Computed values

According to hybrid DFT (HSE06), UAg2Y2S6 (No. 12) has a calculated bandgap energy of 2.42 eV.

According to hybrid DFT (HSE06), MnPbTlCl5 (No. 15) has a calculated bandgap energy of 4.59 eV.

In experiments on BiCuEu (P63/mmc), the band gap is 0 eV (hexagonal ZrBeSi-type, metallic, no gap). According to hybrid DFT (HSE06), BiCuEu (No. 194) has a calculated bandgap energy of 0.00 eV.

At the GW (G0W0@r²SCAN) level, Al4Ga2O9 (No. 165) shows a calculated bandgap energy of 7.83 eV.

At the hybrid DFT (HSE06) level, rubidium tetrachlorocobaltate(II) (No. 62) shows a calculated bandgap energy of 4.54 eV.

At the hybrid DFT (HSE06) level, Cu2BS3 (No. 36) shows a calculated bandgap energy of 0.00 eV.

At the DFT (r2SCAN) level, In3Cu (No. 11) shows a calculated bandgap energy of 0.00 eV.

Measurements on Y2Mo3O12 (phase not stated) find an optical gap of 4.1 eV (undoped, sol-gel sample, absorbs water, optical absorption). According to hybrid DFT (HSE06), Y2Mo3O12 (Pba2) has a calculated bandgap energy of 5.03 eV.

At the hybrid DFT (HSE06) level, GaCu2PrSr2O7 (No. 46) (remark: 4f levels left out) shows a calculated bandgap energy of 2.67 eV.

According to hybrid DFT (HSE06), ThCuRbSe3 (No. 63) has a calculated bandgap energy of 2.53 eV.

According to hybrid DFT (HSE06), ZnTlKCl4 (No. 11) has a calculated bandgap energy of 5.35 eV.

According to hybrid DFT (HSE06), CoCuBaF6 (No. 5) has a calculated bandgap energy of 3.56 eV.

According to hybrid DFT (HSE06), PtSr2N2 (No. 139) has a calculated bandgap energy of 1.25 eV.

At the hybrid DFT (HSE06) level, C21H14O2S (No. 4) shows a calculated bandgap energy of 1.76 eV.

According to hybrid DFT (HSE06), Sc6PtSe5 (No. 12) has a calculated bandgap energy of 0.00 eV.

At the r²SCAN+rVV10 level, K2TeSe2 (Cmc21) shows a calculated bandgap energy of 0.88 eV.

According to hybrid DFT (HSE06), Os2Sm3O10 (No. 2) (remark: 4f levels left out) has a calculated bandgap energy of 0.14 eV.

According to hybrid DFT (HSE06), BiSn2In (No. 160) has a calculated bandgap energy of 0.00 eV.

According to hybrid DFT (HSE06), C4H6N2O6 (No. 2) has a calculated bandgap energy of 4.74 eV.

According to DFT (r2SCAN), UCu2Rb2S4 (No. 12) has a calculated bandgap energy of 0.59 eV.

At the hybrid DFT (HSE06) level, Rb2SnTe3 (P-1) shows a calculated bandgap energy of 1.78 eV.

According to hybrid DFT (HSE06), AuGaTe2 (Ibam) has a calculated bandgap energy of 0.34 eV.

At the hybrid DFT (HSE06) level, maricite sodium nickel orthophosphate shows a calculated bandgap energy of 5.03 eV.

According to DFT (r2SCAN), K2CrVN4 (I-4) has a calculated bandgap energy of 0.00 eV.